First-principles data

| compound | space group | case | experimental value | method | cell volume per atom [Å³/atom] |
|---|---|---|---|---|---|
| ZrY3O | Pm-3m | - | - | OFR2 | 22.1 |
| Au6Mg3Ca2Li | Cmmm | - | - | OFR2 | 19.0 |
| VNbZrN3 | P-3m1 | - | - | optB86b-vdW | 10.4 |
| ZnRbSb | P-6m2 | - | - | LDA | 31.0 |
| Rh4YCa | F-43m | - | - | PET-OMAD-S (machine-learned potential) | 17.1 |
| orthorhombic Sb2Se3 | - | uniaxial strain ε = -2% along [001] | unstrained Sb2Se3 (Pnma): volume 27.09 Å³/atom (diffraction) | r2SCAN+D3(BJ) | 27.5 |
| AlGa5P4Sb2 | Pmm2 | - | - | r²SCAN | 22.9 |
| Na2GeMoN4 | I-4 | - | - | r2SCAN+D3(BJ)-ATM | 14.0 |
| CdAu2GeS3Se | Cm | - | - | GGA-PBEsol | 22.5 |
| TaP | R3m | - | - | r2SCAN-L | 16.1 |
| ordered Ba1.5Sr0.5Ag2Se3 | Cm | -1% equibiaxial strain in (100) | - | HSE06 | 27.7 |
| HgCd2S2Te | P3m1 | - | - | PET-OMAD-S (machine-learned potential) | 27.8 |